Calculated properties

| Compound | Space group | Case | experimental value | Method | Remark | Result |
|---|---|---|---|---|---|---|
| ordered Cd0.2Hg0.8S0.2Te0.8 | Imm2 | keeping the MgHg4STe4 lattice | - | hybrid DFT (HSE06) | - | computed direct gap Eg,dir 0.160 eV |
| SrH4O2BrCl | Cm | - | - | DFT-LDA | - | volume per atom 16 Å³ per atom |
| MgSn2HgSe4 | P2/m | - | - | DFT (PBEsol) | - | θD^el 198.8 K |
| ScSb2S4Br | C2/m | - | - | DFT (PBEsol) | doubtful: it relaxed to a cell whose proportions differ from the given one's by over 8% | volume per atom 23 Å³ per atom |
| ScTiW4 intermetallic | F-43m | - | - | hybrid DFT (HSE06) | - | N(E) within ~0.2 eV of EF 0.640 states/eV per atom |
| CoV intermetallic | P4/mmm | - | - | DFT (PBEsol) | - | N(E) within ~0.4 eV of EF 1.181 states/eV per atom |
| RuRh | P-6m2 | - | - | DFT (r2SCAN) | - | formation energy from the elements 0.0 eV atom⁻¹ |
| tungstenite (tungsten disulphide) | P63/mmc | under biaxial strain of +1% in the (0001) plane | unstrained WS2 (P63/mmc): thermal conductivity = 53 W/(m K) (bilayer), thermal conductivity = 124 W/(m K) (in the basal plane, 295 K), thermal conductivity = 2.9 W/(m K) (along c, 295 K, frequency-domain thermoreflectance) | rev-vdW-DF2 | - | wavenumber of the lowest-lying optical phonon at the Brillouin zone centre (negative if imaginary) 26.23 cm⁻¹; Tr(κL)/3 at 300 K 117.3 W/m-K; 300 K lattice thermal conductivity (LTC) transverse to the c axis 174.4 W/m-K; c-axis κ_lat at 300 K 3.169 W/m-K; isotopically pure lattice thermal conductivity κ_pure at 300 K, averaged over x, y and z 163.2 W/m-K |
| ordered GaP0.4Sb0.6 | I-4m2 | - | - | DFT (PBEsol) | - | formation energy from the elements -0.2 eV atom⁻¹ |
| Ca2Mg3InZn4 intermetallic | C222 | - | - | DFT-LDA | - | formation energy from the elements -0.2 eV atom⁻¹ |
| titanium gold nitride (Ti3AuN) | Pm-3m | under biaxial strain of +2% in the (001) plane | - | HISS | doubtful: the cells may be in different spin or electronic states, so their differences needn't come from the stated change | magnetization M 0.3 μB per atom |
| SbTe2 | C2/m | - | - | r²SCAN+D3(BJ) | - | volume per atom 34 Å³ per atom |
| cobalt iridium germanide (CoIrGe2) | Pmn21 | ε_[010] = +1%, uniaxial | - | DFT (PBEsol) | without LO-TO splitting | highest optical phonon frequency at Γ 287 cm⁻¹ |
| magnesium tin telluride (MgSnTe2) | P3m1 | - | - | DFT (r2SCAN) | - | a-axis length 4.524 Å; c 7.751 Å; density 4.813 g/cm3; ⟨dNN⟩ 2.861 Å |
| SrCa2Cd3O6 | C2/m | - | - | EV93 | - | me* 0.31 m₀ |
| Ag | Fm-3m | +3% biaxial strain in the (111) plane | unstrained Ag (Fm-3m): band gap = 0 eV (a metal, no gap) | DFT-LDA | - | computed band gap Eg 0.0 eV |
| barium gold oxide (BaAu2O2) | I41/amd | - | - | DFT (PBEsol) | - | K0 70 GPa |
| gallium(III) arsenide | P42/mnm | - | GaAs (F-43m): band gap = 1.4 eV (300 K) | DFT (PBEsol) | - | computed direct gap Eg,dir 0.478 eV |
| Ti2NiAu intermetallic | P4mm | - | - | hybrid DFT (HSE06) | doubtful: it includes the strain energy of another functional's geometry | formation energy from the elements -0.4 eV atom⁻¹ |
| HfVS2Te2 | P-6m2 | on the lattice of HfMoS2Te2 | - | r²SCAN+rVV10 | without LO-TO splitting | highest optical phonon frequency at Γ 378 cm⁻¹ |
| Zr2Co2Ag | Immm | +1.5% biaxial strain in the (001) plane | - | hybrid DFT (HSE06) | doubtful: it relaxed to a cell whose proportions differ from the given one's by over 8% | N(E) within ~0.2 eV of EF 0.563 states/eV per atom; spin polarization near the Fermi level -12.94 %; max. atomic spin moment ms 1.727 Bohr magnetons; strain energy 3.489 meV/atom; mean in-plane stress σ∥ (positive = tensile) 1.977 GPa |
| B2PAs | Pmc21 | - | - | DFT (PBEsol) | without LO-TO splitting | highest optical phonon frequency at Γ 769 cm⁻¹ |
| anatase-type zirconium oxide | - | at 8 gigapascals | ZrO2 (phase not stated) at ambient pressure: refractive index = 2.13 | HSE06+BSE | - | binding energy Eb of the lowest-energy direct exciton 0.533 eV; refractive index at 589 nm including excitonic effects 2.145 |
| magnesium tin sulfide (Mg3SnS4) | P4/mmm | +5.4% [100]/[001] shear strain | - | DFT (r2SCAN) | without LO-TO splitting | highest optical phonon frequency at Γ 316 cm⁻¹ |